Calculated properties

We ran DFT (r2SCAN) on α-MnTe (P63/mmc) and found that its average volume per atom is 24 Å³ per atom. In the lab, it shows a volume of 25.70 Å³/atom (300 K, diffraction).
When zeta-Fe2N-type W2C is calculated with DFT (r2SCAN), the average volume per atom is 12 Å³ per atom.
When K2 Mn1 O7 V2 (#113) is calculated with r2SCAN+U, the average volume per atom is 17 Å³ per atom.
When Cr1 S4 Zr2 (#12) is calculated with DFT (r2SCAN), the average volume per atom is 19 Å³ per atom.
We ran DFT (r2SCAN) on Fe3Pd13 (P4/mmm) and found that its average volume per atom is 15 Å³ per atom.
We ran DFT (r2SCAN) on Ba4 Nb2 O9 (#150) and found that its average volume per atom is 17 Å³ per atom.
When Au1 Cu1 Sn1 (#139) is calculated with r2SCAN+rVV10, the average volume per atom is 18 Å³ per atom.
We ran r2SCAN+rVV10 on Sn3Se4 (C2/m) and found that its average volume per atom is 27 Å³ per atom.
We ran DFT (r2SCAN) on Cr3 Ge1 N1 (#113) and found that its average volume per atom is 13 Å³ per atom. In the lab, it shows a volume of 11.59 Å³/atom (diffraction).
We ran DFT (r2SCAN) on Fe5 Rh3 (#229) and found that its average volume per atom is 13 Å³ per atom.
We ran r2SCAN+rVV10 on S1 Si1 Te1 (#14) and found that its average volume per atom is 29 Å³ per atom.
When ordered Mg0.5Zn0.5Te (#115) is calculated with r2SCAN+rVV10, the average volume per atom is 31 Å³ per atom.
We ran DFT (r2SCAN) on Mn1 Si1 Y1 (#62) and found that its average volume per atom is 19 Å³ per atom.
When O6 Sn1 V2 (#162) is calculated with DFT (r2SCAN), the average volume per atom is 10 Å³ per atom.
We ran DFT (r2SCAN) on Ca1 P3 Rh5 (#63) and found that its average volume per atom is 16 Å³ per atom.
We ran DFT (r2SCAN) on SrS3 (Aea2) and found that its average volume per atom is 25 Å³ per atom.